Calculated properties

MACE-MPA-0 (machine-learned potential) gives tetragonal intermetallic ScZr₃Ga₂ (P4̄m2) a frequency of the lowest Γ-point optical mode (negative values denote imaginary frequencies) of 68.93 cm⁻¹.
r2SCAN+rVV10 gives hexagonal PbSSeZn (P6₃mc) an a-axis lattice constant of 3.910 angstrom, a lattice parameter c of 15.20 angstrom, a volumetric mass density of 6.329 g/cm3, a ⟨dNN⟩ of 2.509 angstrom, a smallest first-neighbour distance of sulfur of 2.357 angstrom and a maximum first-shell S–neighbour separation r_max of 2.357 angstrom.
LDA gives tetragonal GeSi₃ (I4̄2d) (uniaxially strained by -1.5% along [100]) a V/N of 20 A^3/atom.
r²SCAN predicts that HgZn2S3 (Imm2) has an enthalpy of formation of -0.7 eV/atom.
r²SCAN gives Rb2KTlBr4 (P2/m) (remark: without LO-TO splitting) a highest-frequency Γ mode without LO–TO splitting of 118 cm⁻¹.
PBEsol predicts that monoclinic Ag₂Ga₂SeTe₃ (C2) (remark: without LO-TO splitting) has a highest-frequency Γ mode without LO–TO splitting of 219 cm⁻¹.
PBEsol gives CuAsTe (Pnma) (remark: without LO-TO splitting) a highest-frequency Γ mode without LO–TO splitting of 247 cm⁻¹.
PBEsol predicts that tetragonal intermetallic ZrTiRh (P4/nmm) has a V/N of 17 A^3/atom.
PBEsol predicts that triclinic Au₂BaHfSSe₃ (P1) has an electron band mass of 0.58 m_0.
MACE-MPA-0 (machine-learned potential) gives tetragonal intermetallic V₂Cr₃ (I4/mmm) ((110) in-plane biaxial strain of +0.5%) a V/N of 12 A^3/atom.
r²SCAN gives hexagonal sodium gallium silicide NaGaSi (P6₃/mmc) (remark: doubtful) a hole effective mass (harmonic mean over directions) of 0.195 m_0.
OFR2 gives orthorhombic intermetallic CuAl₃ (Pmmn) a density of electronic states g(E) within roughly 0.2 eV on either side of the Fermi level of 0.298 states/eV per atom.
r²SCAN predicts that perovskite potassium magnesium fluoride (strained +1.12% in shear between [001] and [110]) has a computed direct gap Eg,dir of 8.638 eV.
rVV10 gives Ti3S2Se4 (P-3m1) (on the lattice of Ge3S2Se4) a density of electronic states g(E) within roughly 0.2 eV on either side of the Fermi level of 0.335 states/eV per atom.
r²SCAN predicts that rhombohedral Ga₄P₄SZn (R3m) has a static k value of 11.
LDA gives trigonal indium aluminum arsenide In₃AlAs₄ (P3m1) ((0001) in-plane biaxial strain of -0.75%) a V/N of 26 A^3/atom.
r²SCAN predicts that orthorhombic intermetallic TiIrRuCu (Pmmm) has a V/N of 14 A^3/atom.
vdW-DF-cx predicts that monoclinic titanium zirconium molybdenum silicide TiZrMoSi₆ (P2) has a density of electronic states g(E) within roughly 0.2 eV on either side of the Fermi level of 0.269 states/eV per atom.
optB88-vdW predicts that orthorhombic barium peroxide (Immm) has a V/N of 19 A^3/atom. In the lab, BaO2 (I4/mmm) shows a volume of 16.33 Å³/atom (diffraction).
PBEsol gives monoclinic lutetium tungsten oxide LuWO₄ (P2/c) ((010) in-plane biaxial strain of +2.4%) (remark: without LO-TO splitting) a highest-frequency Γ mode without LO–TO splitting of 798 cm⁻¹.
LDA gives orthorhombic intermetallic AuInSn (Pmn2₁) an enthalpy of formation of -0.2 eV/atom.
LDA gives Hf3Se2 (I4/mmm) (+0.5% uniaxial strain along [110]) a V/N of 20 A^3/atom.
SevenNet-l3i5 (machine-learned potential) predicts that rhombohedral cadmium zinc oxide CdZn₃O₄ (R3m) ((112̄0) in-plane biaxial strain of -0.8%) (remark: without LO-TO splitting) has a highest-frequency Γ mode without LO–TO splitting of 553 cm⁻¹.
r2SCAN+D4 gives tetragonal Mg₂SSe (P4/nmm) (m/n superlattice, m = 4, n = 4) a computed bandgap of 2.8 eV.
r²SCAN gives orthorhombic titanium dioxide (Pna2₁) (uniaxially strained by -2% along [010]) a strain energy of 1.087 meV atom⁻¹ and an applied uniaxial stress (σ > 0 for tension) of -0.701 GPa.
HISS+SOC gives Cu2CdSiSe2Te2 (C2) a computed direct gap Eg,dir of 1.699 eV and a hole effective mass (harmonic mean over directions) of 0.258 m_0.
HSE06 predicts that monoclinic Cd₄GeO₈Sn (C2/m) has a computed direct gap Eg,dir of 1.879 eV.
PBEsol predicts that Nb2PdPt5 (C222) has an isotropic aggregate VP of 4.999 km/s, a polycrystalline transverse sound velocity of 2.602 km/s and a Debye characteristic temperature from elastic data of 349.0 K.
WC predicts that tetragonal intermetallic Pd₂CuAgSn₈ (I4/mmm) has a computed bandgap of 0.0 eV.
HSE06+BSE predicts that triclinic Cl₃HgINa₂ (P1) (keeping the Ag₂HgCl₃I lattice) has a lowest direct exciton binding energy of 1.355 eV and a lowest bright exciton energy of 2.580 eV.
PBEsol gives tetragonal PSTi (P4/nmm) a density of electronic states g(E) within roughly 0.2 eV on either side of the Fermi level of 0.492 states/eV per atom, an intraband plasma frequency ωp (isotropic average) of 4.287 eV, an in-plane Drude plasma frequency of 4.995 eV, a c-axis unscreened plasma energy of 2.287 eV, an orientationally averaged ρλ figure of merit of 12.94 10⁻¹⁶ Ω m² and a product of resistivity and electron mean free path in the ab plane of 9.939 10⁻¹⁶ Ω m².
PBEsol predicts that trigonal tantalum niobium vanadium nitride Ta₂Nb₂VN₅ (P3m1) has an elastic stiffness constant C33 of 841.7 GPa, an elastic stiffness constant C44 of 239.9 GPa, a VRH Poisson's ratio of 0.218, an isotropic aggregate VP of 7.844 km/s, a polycrystalline transverse sound velocity of 4.711 km/s and a Debye characteristic temperature from elastic data of 714.6 K.